Simulation summary

Crystal & Space group & System & Theory & Remark & Result & expt. \\
\hline
zinc blende ZnO with Li on 16.7% of the cation sites and Y on 16.7% of the cation sites & - & stress-free, one quasi-random Zn32Li8Y8O48 cell & LDA & not checked against measurements & a-axis length 4.546 Å & - \\
h-BN-like Zn$_{0.67}$Mg$_{0.33}$O with 2.08% Zr and 2.08% compensating vacancies on the cation sublattice, constrained to be planar & - & zero external stress, random alloy modelled by one Zn$_{30}$Mg$_{16}$ZrO$_{48}$ SQS & LDA & not checked against measurements & a-axis length 3.403 Å; unit-cell edge c 4.344 Å & - \\
Sr-doped layered hexagonal Zn$_{0.67}$Mg$_{0.33}$O (16.7% of cation sites, layers held flat) & - & zero external stress, random alloy modelled by one Zn$_{24}$Mg$_{16}$Sr$_{8}$O$_{48}$ SQS & r2SCAN & not checked against measurements & a-axis length 3.581 Å; unit-cell edge c 4.514 Å & - \\
cubic rocksalt (B1) GaN with strontium and germanium substituting 4.17% and 4.17% of the cations, respectively & - & zero external stress, random alloy modelled by one Ga$_{44}$Sr$_{2}$Ge$_{2}$N$_{48}$ SQS & PBEsol & not checked against measurements & a-axis length 4.272 Å & - \\
perovskite-phase CaTiO$_{3}$ with Bi occupying 1 of the Ca sites and Sc occupying 1 of the Ti sites in 8 formula units & - & one SQS realization, zero-stress geometry, s.g. P1, a ≤ b ≤ c in pseudocubic notation & r2SCAN+rVV10 & not checked against measurements & unit-cell dimension a 3.837 Å; b 3.844 Å; cell parameter along the c axis 3.847 Å; volume per formula unit 56.71 Å^3 & - \\
cubic rocksalt (B1) Al$_{0.75}$Sc$_{0.25}$N with calcium and silicon substituting 4.17% and 4.17% of the cations, respectively & - & zero external stress, random alloy modelled by one Al$_{32}$Sc$_{12}$Si$_{2}$Ca$_{2}$N$_{48}$ SQS & r2SCAN & not checked against measurements & a-axis length 4.206 Å & - \\
sodium- and scandium-codoped wurtzite ZnO, with 8.33% and 8.33% of cation sites occupied, respectively & - & zero external stress, random alloy modelled by one Zn$_{40}$Na$_{4}$Sc$_{4}$O$_{48}$ SQS & r2SCAN & not checked against measurements & a-axis length 3.294 Å; unit-cell edge c 5.199 Å & - \\
Ruddlesden-Popper Sr4Ti3O10 with 2 Ba for Sr in 2 formula units & - & lowest arrangement found, stress-free, space group Cm, the ideal Ruddlesden-Popper cell's axes a ≤ b & PBEsol & not checked against measurements & unit-cell dimension a 3.916 Å; b 3.916 Å; cell parameter along the c axis 28.147 Å; volume per formula unit 215.87 Å^3; mean interoctahedral B–X–B bond angle 178.0 degrees & - \\
wurtzite GaN with Be on 25% of the cation sites and Zr on 25% of the cation sites & - & stress-free, one quasi-random Ga24Be12Zr12N48 cell & r2SCAN+rVV10 & not checked against measurements & a-axis length 3.232 Å; unit-cell edge c 5.006 Å & - \\
AlN with dual cation substitution by Be (25%) and Si (25%) in the layered-hexagonal (h-BN-type) phase, layers held planar & - & zero external stress, random alloy modelled by one Al$_{24}$Be$_{12}$Si$_{12}$N$_{48}$ SQS & PBEsol & not checked against measurements & a-axis length 3.159 Å; unit-cell edge c 4.187 Å & - \\
ZrO$_{2}$ & P2$_{1}$/c, #14 & baddeleyite polymorph, lattice parameters ordered a < b < c, monoclinic angle 99° & r2SCAN & - & unit cell dimension a 5.154 Å; b 5.225 Å; unit-cell edge length c 5.331 Å; beta 99.40 degrees & a = 5.145, b = 5.208 Å (monoclinic (baddeleyite), on the paper's own axes) \\
layered hexagonal (held flat) GaN with In on 8.33% of the cation sites & - & clamped to the wurtzite phase's (0001) plane at +1% biaxial strain, one quasi-random Ga44In4N48 cell & r2SCAN & not checked against measurements & a-axis length 3.246 Å; unit-cell edge c 5.065 Å & - \\
Ge,Ce-codoped polar orthorhombic ZrO$_{2}$ (Pca2₁) with 6.25% Ge and 6.25% Ce on the cation sites & - & zero external stress, random alloy modelled by one Zr$_{28}$Ge$_{2}$Ce$_{2}$O$_{64}$ SQS & PBEsol & not checked against measurements & a-axis length 5.290 Å; lattice parameter b 5.068 Å; unit-cell edge c 5.082 Å & - \\
SnS2 & P-3m1 & 1T polytype & optB88-vdW & - & unit cell dimension a 3.710 Å; unit-cell edge length c 5.908 Å & - \\
layered hexagonal (held flat) AlN with Ca on 8.33% of the cation sites and Zr on 8.33% of the cation sites & - & clamped to the wurtzite phase's (0001) plane at +1% biaxial strain, one quasi-random Al40Ca4Zr4N48 cell & r2SCAN & not checked against measurements & a-axis length 3.243 Å; unit-cell edge c 4.519 Å & - \\
Pca21 HfO$_{2}$ with N replacing 3.12% of the anions and H replacing 3.12% of the anions & - & fully relaxed Hf$_{32}$O$_{60}$N$_{2}$H$_{2}$ supercell & r2SCAN & not checked against measurements & a-axis length 5.241 Å; lattice parameter b 5.032 Å; unit-cell edge c 5.071 Å & - \\